ordered Hf0.5Ti0.5Si2 in Amm2, ε_biax = -3.6% in the (010) plane, all other strains zero by DFT-PBE (remark: doubtful) → strain energy 41.68 meV atom⁻¹
Pb3HfTi2O9 in Pm by DFT-PBE → formation energy from the elements -2.53 eV atom⁻¹
PbSi3C4 in P3m1 by r2SCAN0 → calculated VBM–CBM gap 1.87 eV
ZrSi2N4 in Pm, under uniaxial strain of -2.4% in the [010] direction by GFN1-xTB (tight binding) → atomic volume 12.5 A^3/atom
19H-carborundum in P3m1, under biaxial strain of -1% in the (10-10) plane by PET-OMat-S+D3(BJ) (machine-learned potential) → strain energy 3.662 meV atom⁻¹, mean in-plane normal stress in the tension-positive convention -5.763 GPa
SnSb in P6/mmm by DFT-PBEsol → atomic volume 27.4 A^3/atom [measured: SnSb (Fm-3m): volume = 28.79 Å³/atom (diffraction)]
SnPtS2Se2 in Pm, under uniaxial strain of +2.4% in the [010] direction by PBE+D3(BJ) → calculated VBM–CBM gap 0.00 eV
Sc5In2N7 in I4/mmm, P = 6 GPa by DFT-PBEsol → unit-cell parameter a 3.166 Å, unit-cell parameter c 31.57 Å, D_calc 5.798 g/cm^3, mean nearest-neighbour distance 2.212 Å, shortest bond length from In to its first coordination sphere 2.239 Å, maximum first-shell In–neighbour separation r_max 2.319 Å
tin niobate (SnNb2O6) in R3 by DFT-PBEsol → D_calc 5.453 g/cm^3, mean nearest-neighbour distance 1.953 Å, unit-cell parameter a 10.50 Å, unit-cell parameter c 11.50 Å, average Sn-site bond length (first coordination sphere) 2.651 Å
rock salt baria by MACE-MPA-0+D3(BJ) (machine-learned potential) → atomic volume 21.3 A^3/atom
4H-zinc monosulfide by Stillinger-Weber (force field) → atomic volume 19.7 A^3/atom [measured: volume = 19.81 Å³/atom (4-layer polytype, diffraction)]
sodium indate (NaInO2) in R-3m, +2% strain along [11-20], no Poisson relaxation by MACE-MPA-0 (machine-learned potential) → strain energy 2.980 meV atom⁻¹, applied uniaxial stress (σ > 0 for tension) 3.599 GPa